DFT results

Compound & Space group & System & Functional & Remark & Result & experiment \\
\hline
ZnCuCr4Se8 & F-43m & - & DFT (PBEsol) & - & electronic density of states near the Fermi level (within about 0.4 eV) 0.289 states/eV per atom; spin polarization near the Fermi level 76.02 %; largest atomic spin magnetic moment 2.667 Bohr magnetons; energy of mixing ΔE_mix (reference states: CuCr₂Se₄ and ZnCr₂Se₄, both in space group Fd3̄m) 4.820 meV per atom & Cu0.5Zn0.5Cr2Se4 (alloy, Fd-3m): ordered moment 2.49 μB (for Cr, low-temperature neutron diffraction) \\
monoclinic Ir₂Pt₂Ni & C2/m, #12 & - & DFT (PBEsol) & - & electronic density of states near the Fermi level (within about 0.4 eV) 1.411 states/eV per atom; spin polarization near the Fermi level -4.28 %; largest atomic spin magnetic moment 0.211 Bohr magnetons; energy of mixing ΔE_mix (reference states: Ir₄Ni and Pt₄Ni, both in space group R3̄m) 71.34 meV per atom & - \\
orthorhombic LaHfAu₂Ga₂ & Amm2, #38 & neutral V_{Ga} defect, 24-atom simulation cell & AM05 & doubtful: the average over energy may be far from the value at the Fermi level itself, and can even change the other way & electronic density of states near the Fermi level (within about 0.4 eV) 0.680 states/eV per atom & - \\
hexagonal LaNiBi & P6₃/mmc, #194 & Cd_{Bi} defect, on 1 of 12 sublattice sites & rMS-RPBEl & - & electronic density of states near the Fermi level (within about 0.4 eV) 0.590 states/eV per atom & - \\
monoclinic Ru₂O₅ & C2/m, #12 & - & r2SCAN+D3(BJ)-ATM & - & electronic density of states near the Fermi level (within about 0.4 eV) 0.447 states/eV per atom & - \\
orthorhombic ScRhSi₃ & Cmmm, #65 & - & rVV10 & - & electronic density of states near the Fermi level (within about 0.4 eV) 0.455 states/eV per atom & - \\
rhombohedral SrAu₄CuGa₂ & R3̄m, #166 & Cd_{Cu} defect, on 1 of 4 sublattice sites & HSE06 hybrid DFT & - & electronic density of states near the Fermi level (within about 0.4 eV) 0.298 states/eV per atom & - \\
tetragonal VRu₂Zn & P4/mmm, #123 & Hf_{V} defect, dopant: Hf, 25% & r2SCAN meta-GGA & - & electronic density of states near the Fermi level (within about 0.4 eV) 0.723 states/eV per atom & - \\
rhombohedral Hf₂CSn & R3̄m, #166 & hafnium-site vanadium, on 1 of 14 sublattice sites & r2SCAN+D3(BJ)-ATM & - & electronic density of states near the Fermi level (within about 0.4 eV) 0.473 states/eV per atom & - \\
orthorhombic MgRuO₄ & Pnc2, #30 & neutral Ru_{Mg} defect, 24-atom simulation cell & r2SCAN+D3(BJ)-ATM & - & electronic density of states near the Fermi level (within about 0.4 eV) 0.624 states/eV per atom & - \\
orthorhombic Y₄IrTe₃ & Cmmm, #65 & neutral V_{Y} defect (next to 1 Ir and 5 Te), 32-atom simulation cell & SG4 & - & electronic density of states near the Fermi level (within about 0.4 eV) 0.572 states/eV per atom & - \\
orthorhombic Sr₂Au & Pnnm, #58 & - & r2SCAN meta-GGA & - & electronic density of states near the Fermi level (within about 0.4 eV) 0.646 states/eV per atom & - \\